{"formula": "indium nitride", "case": "+1.5% uniaxial strain along [1-100]", "xc": "DFT-HSE06", "calculated smallest direct gap [eV]": 0.454, "lab value": "unstrained InN (wurtzite, P63mc): band gap = 0.7 eV (298 K, approximate)"}
{"formula": "tetragonal ordered Zn0.5Hg0.5Se", "sg": "P-4m2", "xc": "DFT-PBE", "remark": "doubtful: the gap is so narrow that the bands may be crossed or inverted", "calculated smallest direct gap [eV]": 0.058}
{"formula": "tetragonal Ruddlesden-Popper Sr3Hf2O7", "case": "-1% uniaxial strain along [110]", "xc": "DFT-PBE", "calculated smallest direct gap [eV]": 4.044}
{"formula": "monoclinic ordered Cd0.5Hg0.5Se0.75Te0.25", "sg": "Pm", "case": "+2.25% shear strain between [100] and [001]", "xc": "DFT-r2SCAN", "remark": "doubtful: the gap is so narrow that the bands may be crossed or inverted", "calculated smallest direct gap [eV]": 0.066}
{"formula": "antifluorite potassium selenide", "sg": "Fm-3m", "case": "+1.5% biaxial strain in the (001) plane", "xc": "HSE06@PBE", "calculated smallest direct gap [eV]": 3.071}
{"formula": "hexagonal Ca2SbH", "sg": "P-6m2", "case": "at 6 GPa", "xc": "GW (G₀W₀@PBE)", "calculated smallest direct gap [eV]": 2.904}
{"formula": "orthorhombic Sr3P4", "sg": "Fdd2", "xc": "DFT-PBEsol", "calculated smallest direct gap [eV]": 1.002}
{"formula": "tetragonal PTO", "case": "+1.5% biaxial strain in the (100) plane, other dimensions held", "xc": "mBJ", "calculated smallest direct gap [eV]": 2.908}
{"formula": "hexagonal boron nitride", "case": "+1.5% biaxial strain in the (0001) plane, other dimensions held", "xc": "r2SCAN+rVV10", "calculated smallest direct gap [eV]": 4.008, "lab value": "BN (hexagonal (layered), P63/mmc): smallest direct gap = 6.42 eV (film, 300 K, photocurrent excitation spectroscopy)"}
{"formula": "tetragonal BBiO4", "sg": "I-4", "xc": "AM05", "calculated smallest direct gap [eV]": 1.139}
{"formula": "Cd4SeTe3", "sg": "P3m1", "case": "-2% biaxial strain in the (0001) plane", "xc": "PBE+D3(BJ)", "calculated smallest direct gap [eV]": 0.270}
{"formula": "W2MoS3Se3", "case": "sheet, +2.4% uniaxial strain in its plane, at right angles to a shortest lattice vector, other dimensions held", "xc": "HSE06@PBE", "calculated smallest direct gap [eV]": 2.191}
{"formula": "cubic ordered Rb0.75Cs0.25Cl0.75I0.25", "sg": "Pm-3m", "case": "+2% uniaxial strain along [110]", "xc": "HSE06@PBE", "calculated smallest direct gap [eV]": 5.356}
{"formula": "AlCl3", "sg": "C2/m", "case": "+2.4% biaxial strain in the (001) plane, other dimensions held", "xc": "HSE06@PBE", "calculated smallest direct gap [eV]": 6.610}
{"formula": "ScGe2SbS5", "case": "atomically thin sheet", "xc": "LAK", "calculated smallest direct gap [eV]": 1.152}
{"formula": "monoclinic aluminium phosphate", "sg": "P2_1", "xc": "HSEsol", "calculated smallest direct gap [eV]": 7.288}
{"formula": "Ga2ScBN4", "sg": "Cm", "xc": "HSEsol", "calculated smallest direct gap [eV]": 3.287}
{"formula": "cubic diamond (carbon)", "case": "-1.5% biaxial strain in the (001) plane", "xc": "DFT-r2SCAN", "calculated smallest direct gap [eV]": 5.791, "lab value": "unstrained C (diamond, Fd-3m): smallest direct gap = 7.12 eV (onset of direct absorption, natural diamond, optical absorption)"}
{"formula": "monoclinic ordered In0.75Sc0.25N", "sg": "Pc", "case": "on the lattice of In3AlN4", "xc": "DFT-r2SCAN", "calculated smallest direct gap [eV]": 1.401}
{"formula": "monoclinic TaNbO5", "sg": "Pm", "case": "+1% biaxial strain in the (001) plane", "xc": "DFT-r2SCAN", "calculated smallest direct gap [eV]": 2.550}
{"formula": "triclinic ordered Rb0.5K0.5AsF6", "sg": "P-1", "xc": "HSE06@PBE", "calculated smallest direct gap [eV]": 7.780}
{"formula": "ordered In0.5Ga0.5Se", "case": "atomically thin sheet, on the lattice of InGaS2", "xc": "PBE0@PBE", "calculated smallest direct gap [eV]": 3.353}
{"formula": "hexagonal AlBN2", "sg": "P-6m2", "case": "at 4 GPa", "xc": "GW (G₀W₀@LDA)", "calculated smallest direct gap [eV]": 3.478}
{"formula": "ScAl3C3", "sg": "P63/mmc", "case": "+1% uniaxial strain along [0001]", "xc": "DFT-PBEsol", "remark": "doubtful: the gap is so narrow that the bands may be crossed or inverted", "calculated smallest direct gap [eV]": 1.372}